{"formula": "Er3Na4Se8Y", "sg": "R-3m, no. 166", "xc": "r2SCAN+rVV10", "electron density of states mass [m_e]": 1.2, "effective density of conduction states at 300 K [per cm³]": 3.2e+19, "distance to the next conduction band [eV]": 0.00, "hole mass [m_e]": 0.73, "hole density of states mass [m_e]": 1.4, "effective density of valence states at 300 K [per cm³]": 4.4e+19}
{"formula": "Cu2F9Rb3Zn", "sg": "P-3m1, no. 164", "xc": "HSE06 hybrid DFT", "sizes of the largest moments within atomic spheres (Cu) [μB]": 0.86}
{"formula": "Mg2TiO4", "sg": "Pbam", "xc": "r2SCAN meta-GGA", "volume [Å³ per atom]": 10}
{"formula": "BaIn2O4", "sg": "Pnma, no. 62", "xc": "r2SCAN shifted to the HSE06 gap", "onset of direct absorption at 1 per μm [eV]": 3.63, "theoretical onset above band gap [eV]": 0.27, "onset of direct absorption at 10 per μm [eV]": 4.46, "direct absorption at 589 nm [per μm]": 0.00, "efficiency of an ideal solar cell 0.5 μm thick by direct absorption [%]": 0.8}
{"formula": "RbCu2F7", "sg": "C2/c", "xc": "r2SCAN meta-GGA", "formation energy [eV per atom]": -1.9}
{"formula": "Rb2Pb2O3", "sg": "I213", "xc": "r2SCAN meta-GGA", "mean electron effective mass [electron masses]": 0.73}
{"formula": "AsBa2Ge3Ru4", "sg": "Amm2, no. 38", "xc": "r2SCAN meta-GGA", "mean interband ε2 from 800 to 2500 nm": 16}
{"formula": "La3Cu2Al3", "sg": "Cmcm", "xc": "r2SCAN meta-GGA", "formation energy [eV per atom]": -0.4}
{"formula": "PtSbSc2", "sg": "Amm2, no. 38", "xc": "r2SCAN meta-GGA", "states at the Fermi level per eV per atom of its element (Sc 3d)": 0.52, "states at the Fermi level per eV per atom of its element (Pt 5d)": 0.11, "states at the Fermi level per eV per atom of its element (Sb 5s)": 0.004, "states at the Fermi level per eV per atom of its element (Sb 5p)": 0.054}
{"formula": "ordered Hf3In0.25Al0.75", "sg": "P4/mmm, no. 123", "xc": "r2SCAN meta-GGA", "volume [Å³ per atom]": 20}
{"formula": "monoclinic BaIrO3", "sg": "C2/m, no. 12", "xc": "r2SCAN meta-GGA", "net magnetic moment [μB per atom]": 0.0, "lab value": "net moment = 0.006 μB/atom (a weak ferromagnet's, saturated only at 20 T, at 5 K)"}
{"formula": "YSc4In5", "sg": "P4/mmm", "xc": "r2SCAN meta-GGA", "formation energy [eV per atom]": -0.6}
{"formula": "Hf2TiPd4As4", "sg": "Pm", "xc": "r2SCAN meta-GGA", "states at the Fermi level [per eV per atom]": 0.13}
{"formula": "ScInSeS", "sg": "R3m", "xc": "r2SCAN meta-GGA", "theoretical gap slope with log volume [eV]": 7.72, "theoretical least direct gap slope with log volume [eV]": 5.25}
{"formula": "Br6LiPuTl", "sg": "P-31c, no. 163", "xc": "r2SCAN+rVV10", "magnetisation [T]": 0.15}
{"formula": "CaCl6MgMn", "sg": "P42nm, no. 102", "xc": "r2SCAN+U", "energy above hull [meV/atom]": 27, "density [g/cm³]": 2.52}
{"formula": "CaCuLaNi", "sg": "Amm2, no. 38", "xc": "r2SCAN meta-GGA", "shear modulus [GPa]": 17.5, "Young's modulus [GPa]": 46.8, "Poisson ratio": 0.33, "density [g/cm³]": 5.38, "hydrostatic bulk modulus [GPa]": 45.8, "universal anisotropy index": 0.26}
{"formula": "C15H13Cl4N3Zn", "sg": "Imm2, no. 44", "xc": "r2SCAN+rVV10", "electrons per atom (filled shells, C 2p)": 2.7, "band centre from the valence band top (filled shells, C 2p) [eV]": -5.08, "electrons per atom (filled shells, Cl 3p)": 5.7, "band centre from the valence band top (filled shells, Cl 3p) [eV]": -1.11}
{"formula": "Sc2TiTaN4", "sg": "P2/m", "xc": "r2SCAN meta-GGA", "mean Bader basin volume (Sc) [Å³]": 8.6, "mean Bader basin volume (Ti) [Å³]": 8.1, "mean Bader basin volume (Ta) [Å³]": 10.7, "mean Bader basin volume (N) [Å³]": 12.2}
{"formula": "Co2VSe4", "sg": "C2/m", "xc": "r2SCAN meta-GGA", "elastic constant (C46) [GPa]": -1.5}
{"formula": "Nb4Se8Sn", "sg": "C2/m, no. 12", "xc": "r2SCAN+rVV10", "nearest neighbours (Nb–Se) [Å]": 2.56, "nearest neighbours (Sn–Se) [Å]": 2.92}
{"formula": "NaTiSnCl6", "sg": "C2/c", "xc": "r2SCAN+U+rVV10", "mean electron effective mass [electron masses]": 13.00}
{"formula": "Mn(VO)2(PO4)2·4H2O", "sg": "I4/m, no. 87", "xc": "r2SCAN+U", "mean Bader basin volume (Mn) [Å³]": 9.9, "mean Bader basin volume (V) [Å³]": 8.1, "mean Bader basin volume (H) [Å³]": 1.8, "mean Bader basin volume (P) [Å³]": 2.7, "mean Bader basin volume (O) [Å³]": 15.7}
{"formula": "InSc2Zn2", "sg": "Cmmm, no. 65", "xc": "r2SCAN meta-GGA", "electrons per atom (filled shells, In 5p)": 2.9, "band centre from the Fermi level (filled shells, In 5p) [eV]": -2.47}